Computed values

| crystal | symmetry | functional | remark | atomic volume [Å³ per atom] | expt. |
|---|---|---|---|---|---|
| NiPdCoSi6 | Imm2 | r2SCAN meta-GGA | - | 13.6 | - |
| delafossite CuEuO2 | - | PET-OMat-S (machine-learned potential) | - | 16.9 | volume 16.23 Å³/atom (diffraction) |
| Ga5InN6 | Cm | PBE+D3(BJ) | doubtful: the cell isn't fully relaxed | 12.3 | - |
| In2GaAlSb4 | Cm | GGA-PBE | - | 33.3 | - |
| sodium orthovanadate (Na3VO4) | I-42m | r2SCAN meta-GGA | - | 14.7 | - |
| B20 RuGe | P213 | SevenNet-0 (machine-learned potential) | - | 14.7 | - |
| SnZrSi2O8 | I-4m2 | MACE-MPA-0 (machine-learned potential) | - | 11.2 | - |
| TiHf2N2 | P2/m | PET-MAD-S 1.6 (machine-learned potential) | - | 13.0 | - |
| Ga3Mn6MgAs3 | P-6m2 | PET-OMat-S (machine-learned potential) | - | 14.3 | - |
| HfMoN2 | P-6m2 | GGA-PBE | - | 11.0 | - |
| Ga2NAs | Cm | GGA-PBE | - | 17.4 | - |
| AlGaSbAs | P3m1 | GGA-PBEsol | - | 25.7 | - |
| Ti4CN3 | Pm-3m | GGA-PBEsol | - | 9.4 | - |
| NiFe2 | I4/mmm | GGA-PBE | - | 11.4 | - |
| Ag3Ni | Pm-3m | EAM (force field) | - | 15.9 | - |
| In2PAs | P-4m2 | PET-OMAD-S+D3(BJ) (machine-learned potential) | - | 26.0 | - |
| Ru2FeSi | Fm-3m | GGA-PBEsol | - | 12.6 | - |
| NiIrRuPdSi8 | P2/m | GGA-PBEsol | - | 14.7 | - |
| ZnMg4CdSe6 | P3m1 | SevenNet-0 (machine-learned potential) | - | 26.9 | - |
| L12 In3Y | - | GGA-PBE | - | 25.2 | volume 24.33 Å³/atom (diffraction) |
| ScCd2CuS4 | I-42m | GGA-PBE | - | 23.5 | - |
| CuPt-ordered In2AsSb | R3m | GGA-PBEsol | - | 31.4 | - |
| Al2PtCo | Pmc2_1 | SevenNet-0 (machine-learned potential) | doubtful: it relaxed to a cell whose proportions differ from the given one's by over 8% | 13.5 | - |
| NaRb3F4 | Pm-3m | GGA-PBEsol | - | 20.4 | - |